With r2SCAN+rVV10, we obtain for AgCoGe2 [Pmn2_1] (4.5 GPa) an average DOS within approximately ±0.2 eV of the Fermi level of 0.353 states/eV per atom.
With DFT-PBE, we obtain for HfNbTa4C4 [C2/m] an average volume per atom of 13.1 A^3/atom.
Calculations on MoTa2C3 [I4/mmm] with PET-OMat-S (machine-learned potential) (remark: without LO-TO splitting) yield a highest-frequency Γ mode without LO–TO splitting of 659 1/cm.
Calculations on MgSc2GeO6 [P21/c] (at 5 GPa) with DFT-PBEsol (remark: without LO-TO splitting) yield a highest-frequency Γ mode without LO–TO splitting of 710 1/cm.
Calculations on SnZnO2 [Pmm2] with DFT (LDA) (remark: doubtful: it includes the strain energy of another functional's geometry) yield a formation energy from the elements of -1.25 eV/atom.
With DFT (LDA), we obtain for α-Ge3N4 (remark: without LO-TO splitting) a highest-frequency Γ mode without LO–TO splitting of 897 1/cm. Measurements on Ge3N4 (Fd-3m) find a highest zone-centre phonon of 854 cm⁻¹ (polycrystal, Raman).
With PW91, we obtain for R-Nb2O5 a direction-averaged hole mass mh (harmonic mean) of 2.097 m₀.
Calculations on Ta5ZrHf4Si6 [P3] (biaxially strained by +3.6% in the (0001) plane) with PET-OMat-S (machine-learned potential) yield an average volume per atom of 18.3 A^3/atom.
Calculations on tetragonal Ru2Si3 (uniaxially strained by -3% along [001]) with HSE06@PBE yield a computed band gap Eg of 0.70 eV. Measurements on unstrained Ru2Si3 (tetragonal (high-temperature), P-4c2) find a band gap of 0.44 eV (high-temperature phase, from resistivity, resistivity vs temperature).
Calculations on CuPd2Sb [P-6m2] with DFT-PBEsol yield an average volume per atom of 17.8 A^3/atom.
With DFT-PBEsol, we obtain for LuMgKH6 [P3m1] an electron effective mass of 0.46 m₀.
With DFT-r2SCAN, we obtain for Sn2Ca3Te7 [I4/mmm] (2 GPa) an average volume per atom of 33.1 A^3/atom.
With DFT-r2SCAN, we obtain for HgCdSeTe [P3m1] (biaxially strained by -1% in the (0001) plane) an out-of-plane strain ε⊥ for the (0001) orientation of 0.815 %.
With DFT-r2SCAN, we obtain for CaB2VO6 [P-1] a largest local magnetic moment (spin contribution) of 1.010 μ_B.
With DFT-r2SCAN, we obtain for Na2GeO3 [Cmc2_1] (+3% (001) biaxial strain, out-of-plane dimension fixed) an electron effective mass of 0.43 m₀.
Calculations on Pt2Li [Fd-3m] with PET-OMAD-S (machine-learned potential) yield an average volume per atom of 16.5 A^3/atom. Experiment gives it a volume of 18.29 Å³/atom (diffraction).
With PET-OMAD-S (machine-learned potential), we obtain for In5GaSb6 [Pm] (+2.4% uniaxial strain along [010]) an energy difference ΔE with respect to the unstrained lattice of 3.220 meV/atom and an axial stress under uniaxial loading (tensile positive) of 1.291 GPa.
Calculations on Ge2Sc2S5 [P-3m1] with HSEsol yield a computed band gap Eg of 1.32 eV.
With DFT-PBE, we obtain for K4Sb2O5 [Amm2] (uniaxially strained by -1.2% along [001]) a cell parameter a of 6.493 Å, a cell parameter along the b axis of 3.893 Å, a unit-cell edge length c of 18.70 Å, a mass per unit volume of 3.372 g/cc, an average nearest-neighbor distance of 2.248 Å and a shortest K–neighbor distance in the first coordination shell of 2.667 Å.
With DFT-r2SCAN, we obtain for Ga7BN8 [Pm] (remark: without LO-TO splitting) a highest-frequency Γ mode without LO–TO splitting of 785 1/cm.
With DFT-r2SCAN, we obtain for CrZn2P2O9 [C2] a largest local magnetic moment (spin contribution) of 2.110 μ_B.
Calculations on Pt2PdCoSi4 [Pm] with PET-OMat-S (machine-learned potential) yield a bulk modulus of 171 GPa.
With SevenNet-0 (machine-learned potential), we obtain for SnSi3O8 [C2] (+1.5% uniaxial strain along [010]) an average volume per atom of 16.8 A^3/atom.
Calculations on a 2D form of SnGeSe4 with DFT-r2SCAN yield an electron affinity χ of 5.65 eV.
With r2SCAN+rVV10, we obtain for CaFeSi2O6 [C2/c] (-2.25% uniaxial strain along [001]) a magnetization M of 0.40 Bohr magnetons per atom.
With DFT-PBEsol, we obtain for Ga5As2Sb3 [R3m] (biaxially strained by +2% in the (0001) plane) a cell parameter a of 4.287 Å, a unit-cell edge length c of 50.85 Å, a mass per unit volume of 5.316 g/cc, an average nearest-neighbor distance of 2.558 Å, a shortest Sb–neighbor distance in the first coordination shell of 2.632 Å and a maximum first-shell bond length around antimony of 2.657 Å.
Calculations on NbGe2 [I4/mmm] with PET-OMAD-S (machine-learned potential) yield a bulk modulus of 138 GPa.
With DFT (LDA), we obtain for a 2D form of TiTe2 a formation energy from the elements of -0.65 eV/atom.
Calculations on TiO2 [Pnma] (shear strain of +1.5% between the [100] and [001] directions) with GFN1-xTB (tight binding) (remark: doubtful: it relaxed to a cell whose proportions differ from the given one's by over 8%; without LO-TO splitting) yield a highest-frequency Γ mode without LO–TO splitting of 818 1/cm. Experimentally, unstrained TiO2 (rutile, P42/mnm) has a highest zone-centre phonon of 826 cm⁻¹ (single crystal, B2g mode).
With DFT-r2SCAN, we obtain for IrO2 [Pa-3] a speed of sound (longitudinal, polycrystalline) of 6.468 km s⁻¹, a polycrystalline shear wave velocity of 3.501 km s⁻¹ and a Debye characteristic temperature from elastic data of 545.7 K.
Calculations on LaTiSc2O6 [I-42m] with DFT-PBE yield a mass per unit volume of 4.991 g/cc, an average nearest-neighbor distance of 2.119 Å, a cell parameter a of 5.565 Å, a unit-cell edge length c of 8.008 Å and a ⟨dNN⟩ (Ti site, 4-fold coordination) of 2.112 Å.
Calculations on TiZrSi4 [Pmmn] with TPSS yield an average DOS within approximately ±0.4 eV of the Fermi level of 0.270 states/eV per atom.